With PET-OMat-S (machine-learned potential), we obtain for the manganese chromium sulfide MnCr$_{2}$S$_{4}$ (space group P$\bar{1}$, no. 2) (remark: doubtful) a V/N of 18 Å³ per atom. As measured, MnCr2S4 (Fd-3m) has a volume of 18.45 Å³/atom (diffraction).
With DFT (r2SCAN), we obtain for the potassium mercury aluminum sulfide KHg$_{2}$AlS$_{4}$ (space group I222, no. 23) (at 0.5 GPa) a V/N of 26 Å³ per atom.
Calculations on AuCu2 (space group Immm) with DFT (r2SCAN) yield a V/N of 14 Å³ per atom.
Calculations on Al5As4Sb (space group Imm2) with HISS yield a V/N of 24 Å³ per atom.
With r2SCAN+SOC, we obtain for ordered NbW$_{0.5}$Mo$_{0.5}$ (space group C2/m, no. 12) a V/N of 17 Å³ per atom.
With DFT (r2SCAN), we obtain for Al$_{5}$P$_{3}$AsSb (space group R3m, no. 160) a V/N of 23 Å³ per atom.
Calculations on Cu$_{3}$AsS$_{4}$ (space group P$\bar{4}$3m, no. 215) with PET-OMat-S (machine-learned potential) yield a V/N of 19 Å³ per atom. Experimentally, Cu3AsS4 (Pmn21) has a volume of 18.27 Å³/atom (diffraction).
Calculations on gamma-CuTi-type AgTi with revTPSS yield a V/N of 17 Å³ per atom. In experiments on AgTi (P4/mmm), the volume is 17.17 Å³/atom (diffraction).
With hybrid DFT (HSE06), we obtain for ZrSiC2 (space group R3m) a V/N of 13 Å³ per atom.
Calculations on the Y-Au-Cu compound YAuCu (space group I4mm, no. 107) with r2SCAN+SOC yield a V/N of 19 Å³ per atom.
Calculations on Ti$_{3}$S$_{3}$Se$_{2}$Te (space group R3, no. 146) (at 1.5 GPa) with rVV10 yield a V/N of 21 Å³ per atom.
With PBE0, we obtain for the scandium bismuth oxide ScBiO$_{3}$ (space group Cc, no. 9) (+3% biaxial strain in the (001) plane) a V/N of 14 Å³ per atom. When unstrained ScBiO3 (C2) is measured, the volume is 13.73 Å³/atom (diffraction).
With hybrid DFT (HSE06), we obtain for cristobalite-type BAsO$_{4}$ (space group I$\bar{4}$, no. 82) (+1.2% biaxial strain in the (110) plane) a V/N of 12 Å³ per atom. Experimentally, unstrained BAsO4 (I-4) has a volume of 11.26 Å³/atom (diffraction).
With DFT (PBEsol), we obtain for the strontium zinc gallium germanide SrZn$_{2}$GaGe (space group Fmm2, no. 42) (remark: doubtful: it relaxed to a cell whose proportions differ from the given one's by over 8%) a V/N of 20 Å³ per atom.
With DFT (r2SCAN), we obtain for RbOsF6 (space group R-3) a V/N of 16 Å³ per atom.
Calculations on CsBrF$_{2}$ (space group R$\bar{3}$m, no. 166) with DFT (r2SCAN) yield a V/N of 24 Å³ per atom.
Calculations on GaIn$_{3}$Sb$_{4}$Se$_{4}$ (space group Cm, no. 8) with DFT-LDA yield a V/N of 31 Å³ per atom.
With BEEF-vdW, we obtain for orthorhombic Bi$_{2}$Se$_{3}$ a V/N of 31 Å³ per atom. As measured, it has a volume of 28.11 Å³/atom (diffraction).
Calculations on the barium oxide BaO$_{2}$ (space group Immm, no. 71) with DFT (r2SCAN) yield a V/N of 18 Å³ per atom. When BaO2 (I4/mmm) is measured, the volume is 16.52 Å³/atom (diffraction).
With SevenNet-0 (machine-learned potential), we obtain for the barium scandium iron oxide Ba$_{2}$ScFeO$_{6}$ (space group Fm$\bar{3}$m, no. 225) (remark: not the ground state) a V/N of 13 Å³ per atom.
With SevenNet-0 (machine-learned potential), we obtain for ordered Hg$_{0.6}$Cd$_{0.4}$Se (space group R3m, no. 160) a V/N of 30 Å³ per atom.
Calculations on the tantalum tungsten nitride TaWN (space group P4/nmm, no. 129) with optPBE-vdW yield a V/N of 13 Å³ per atom.
Calculations on the Ir-Al compound IrAl (space group Pm, no. 6) with rMS-RPBEl yield a V/N of 14 Å³ per atom.
Calculations on NbSi2 (space group Cmcm) (-1.2% biaxial strain in the (001) plane) with DFT (r2SCAN) yield a V/N of 15 Å³ per atom. When unstrained NbSi2 (P6222) is measured, the volume is 14.60 Å³/atom (diffraction).